DFT results

1. (201) In2SbSe2 surface (C2/m): r²SCAN+rVV10 surface energy 0.54 J/m²
2. Nb14CrB30 (P6/mmm): r2SCAN bulk modulus 288 GPa
3. Ca3HfSi2O9 (P21/c): HSE06 calculated band gap 6.44 eV
4. NH4Mo3S6·NH3 (Pm): r²SCAN+rVV10 (remark: the magnetic order is undecided) net magnetic moment 0.00 μB per atom
5. LiBeSb (P63mc): r2SCAN volume 16.9 Å³ per atom
6. (121) Zr3O3N2 surface (P-1): r2SCAN surface energy 1.12 J/m²
7. (10-11) Mo3Te3S surface (R-3): RPBE adsorption energy of H by RPBE 0.27 eV, adsorption energy of OH by RPBE 0.30 eV, adsorption energy of H less that of OH by RPBE -0.03 eV
8. FeSc2S4 (Fd-3m): r2SCAN net magnetic moment 0.00 μB per atom
9. Ca7Pb2Ge7F48 (R3): derived from HSE06, and from the study of self-trapping (r²SCAN, with the carrier's self-interaction removed) calculated band gap less the depth of the self-trapped hole's level 1.67 eV
10. Zr3NiCu4 (P4/mmm): r2SCAN density 7.81 g/cm³, energy above competing phases 92 meV/atom, cohesive energy 4.82 eV/atom, states at Fermi level 0.46 per eV per atom
11. CdGeN2 (Pna21): r2SCAN calculated band gap 1.45 eV
12. LaBi11AuTa3O28 (P1): HSE06 formation energy -1.60 eV per atom
13. Na2MoO4 (Fd-3m): r²SCAN+U+rVV10 bulk modulus 64 GPa
14. LiCuO2 (P21/c): r2SCAN shear modulus 61 GPa, Young's modulus 149 GPa
15. A15 Mo3Sn (Pm-3n), (310) surface: r2SCAN surface energy 2.33 J/m²
16. Mg2MoB4 (R-3m): LDA shear modulus 108 GPa, Young's modulus 264 GPa
17. Rh4GeAs3 (Pm): r2SCAN volume 15.4 Å³ per atom
18. Gd2CuO4 (I4/mmm): r²SCAN+U+rVV10 calculated band gap 0.97 eV [lab value: optical gap 1.36 eV]
19. Bi2OS2 (Pnma): r²SCAN+D4 density 6.96 g/cm³, energy above competing phases 96 meV/atom
20. BeSiSb2 (I-42d), Ga on Si's site: the study of a defect (r²SCAN, against HSE06's band edges) defect's formation energy in mid-gap, under the growth that favours it -0.06 eV
21. (112) La3AlC surface (Imma): r2SCAN work function 2.73 eV
22. Sc4Zr2Ti3Al19 (Pmmm): r2SCAN bulk modulus 102 GPa
23. NaBr (F-43m): r²SCAN+rVV10 volume 34.2 Å³ per atom [lab value: NaBr (Fm-3m): volume 26.64 Å³/atom (diffraction)]
24. TaWN2 (C2/m): r2SCAN formation energy -0.86 eV per atom
25. (11-20) YFe3Si2 surface (P6/mmm): r2SCAN work function 3.83 eV
26. TaRe2Rh3 (P2/c): r2SCAN shear modulus 165 GPa, Young's modulus 422 GPa
27. LuCuO2 (R-3m): optB86b-vdW volume 14.6 Å³ per atom
28. LiHf4Ta14Re16Bi4 (Amm2): r2SCAN formation energy -0.43 eV per atom
29. BeGaAsTe (Pmm2): r²SCAN+rVV10 volume 22.5 Å³ per atom
30. Nd11As11Se10 (C2/m): r²SCAN+rVV10 (remark: 4f moments left out) net magnetic moment 0.00 μB per atom
31. SrZn2N2 (P63/mmc): HSE06 net magnetic moment 0.00 μB per atom
32. Ba7Hf4O13(O2)2 (C2/c): HSE06 calculated least direct gap 5.16 eV